Computed values

Calculations on In2AlN3 [Cmc21] with GLLB-SC yield a calculated direct band gap of 1.357 eV.

Calculations on ZrTiMo2Si4 [Pmm2] with LAK yield a density of electronic states g(E) within roughly 0.2 eV on either side of the Fermi level of 0.502 states/eV per atom.

With PBE+D3(BJ), we obtain for Ga8Te2Se5S [P3m1] (-1.5% uniaxial deformation along [11-20]) (remark: doubtful: the gap is so narrow that the bands may be inverted) a harmonic average of the effective mass of holes over crystal directions of 0.264 m_e.

Calculations on InGa2N2Sb [I-4m2] with HSE06 yield a calculated electronic band gap of 0.00 eV.

With PBEsol, we obtain for Si2GeO6 [C222] (+3% (001) biaxial strain, out-of-plane dimension fixed) a calculated direct band gap of 4.009 eV.

With PBEsol, we obtain for SnSi5C6 [P3m1] a formation energy of 0.00 eV/atom.

Calculations on Pb2SeTe [P-4m2] with PBE yield a volume of 44.8 Å³/atom.

Calculations on WMoS6 [P4/mmm] with PET-OMAD-S (machine-learned potential) yield a lowest q = 0 optical phonon frequency ν_opt (minus sign if imaginary) of -44.97 cm-1.

With r²SCAN, we obtain for Au2ZnSnSe4 [Ama2] (remark: doubtful: it includes the strain energy of another functional's geometry) an energy per atom referenced to the I-4 atomic arrangement of 55.52 meV/atom.

Calculations on ScAlN2 [P4/mmm] with r²SCAN yield a calculated electronic band gap of 1.14 eV.

With LDA, we obtain for FeAsS [P21/c] (-1% biaxial strain in the (100) plane) a maximum first-shell bond length around arsenic of 2.365 Å and a (100) out-of-plane strain of 0.366 %.

With HSE06@PBE, we obtain for a sheet of Hf3S5Te an ionisation energy of 6.30 eV.

Measurements on unstrained Cs2HgF4 (I4/mmm) find a = 4.625 Å (single crystal, single-crystal diffraction). With LDA, we obtain for Cs2HgF4 [I4/mmm] ((001) plane strained biaxially by -1.5%) a lattice parameter a of 4.469 Å, a cell parameter along the c axis of 14.21 Å, a mass density of 6.345 g/cm3, a mean NN distance of 2.401 Å, a shortest bond length from Cs to its first coordination sphere of 2.807 Å and a maximum first-shell bond length around cesium of 3.166 Å.

Calculations on YInAl2N4 [Pmmm] (under 5 GPa pressure) with PET-OMat-S (machine-learned potential) yield a volume of 11.3 Å³/atom.

Calculations on HfMoSe5 [I4mm] (under 2 GPa pressure) with PBEsol yield a volume change of -4.578 %.

With SevenNet-0+D3(BJ) (machine-learned potential), we obtain for InAl3O6 [R3] an arithmetic mean of the Voigt and Reuss shear moduli of 101.4 GPa, an E_VRH of 260.4 GPa, a stiffness matrix element C11 of 373.8 GPa, a stiffness matrix element C12 of 155.7 GPa, a stiffness matrix element C13 of 111.1 GPa and a stiffness matrix element C33 of 320.8 GPa.